Computed values

Zr4O2N3 in P-3m1
functional: DFT (r2SCAN)
volume: 13 Å³/atom

Nb9O in No. 229
functional: DFT (r2SCAN)
volume: 17 Å³/atom

BaAg2O2 in No. 141, neutral vacant O site
functional: r2SCAN+rVV10
change of the net moment by a vacancy: 0.00 μB

HfNi in Pnma
functional: DFT (r2SCAN)
spin polarisation of the current, negative for the minority spin: 0.00 %
lowest plasma frequency of any direction: 3.11 eV
highest plasma frequency of any direction: 3.60 eV
resistivity times mean free path: 16.3 10⁻¹⁶ Ω m²
resistivity times mean free path, along the best axis: 13.8 10⁻¹⁶ Ω m²
resistivity times mean free path, along the worst axis: 19.4 10⁻¹⁶ Ω m²

Sr3Y8CuF32 in No. 8, compare: mixture
functional: RPBE against the same mixture relaxed again
energy in RPBE above the mixture of its competing phases: 25 meV per atom

CaCdMn11Al7Si11O44(AsO4) in No. 1
functional: r2SCAN+U
bulk modulus: 168 GPa

CaY6ZrCON6 in No. 123
functional: r2SCAN+rVV10
shear modulus: 129 GPa
Young's modulus: 309 GPa

SrNi7Al8 in No. 160, compare: mixture
functional: PBEsol against the same mixture relaxed again
energy in PBEsol above the mixture of its competing phases: 47 meV per atom

PbO2 in No. 6
functional: DFT (r2SCAN)
volume: 16 Å³/atom
experiment: PbO2 (P42/mnm): volume 13.87 Å³/atom (diffraction)

SiB12C2 in No. 8, (010) face
functional: DFT (r2SCAN)
ionization energy: 5.1 eV

Ta20C19 in No. 12
functional: DFT (r2SCAN)
shear modulus: 215 GPa
Young's modulus: 529 GPa

Ge4SbTe3 in R-3m
functional: r2SCAN+rVV10
volume: 28 Å³/atom

Ta4IrC3 in No. 194
functional: DFT (r2SCAN)
volume: 13 Å³/atom

TiMoN2 in No. 194
functional: DFT (r2SCAN)
bulk modulus: 323 GPa

Sr3La2Co4FeO15 in No. 160
functional: DFT (r2SCAN)
net magnetic moment: 0.5 μB/atom

Ti2MnFe in No. 225, (221) face
functional: DFT (r2SCAN)
work function: 3.7 eV

Mg7HgCd16Zn8O32 in No. 12
functional: r2SCANh
formation energy: -1.6 eV/atom

Pd6Hg2B in Fm-3m, (331) surface
functional: DFT (r2SCAN)
work function: 4.5 eV

pyrophanite (MnTiO3)
functional: hybrid DFT (HSE06)
theoretical band gap: 3.7 eV

spinel CdCr2O4 in Fd-3m, (100) surface
functional: DFT (r2SCAN)
remark: may be polar
surface energy: 1.6 J/m2

Cu3Se2 in P-421m, (102) surface
functional: DFT (r2SCAN)
work function: 5.2 eV

CaCu2TiO4 in No. 13
functional: DFT (r2SCAN)
net magnetic moment: 0.0 μB/atom

Ti4BeGe5Sb2 in No. 38, (001) face, slab: large
functional: DFT (r2SCAN)
adsorption energy of F by r2SCAN: -0.35 eV

Na2SiS3 in Cmc21
functional: DFT (r2SCAN)
formation energy: -1.2 eV/atom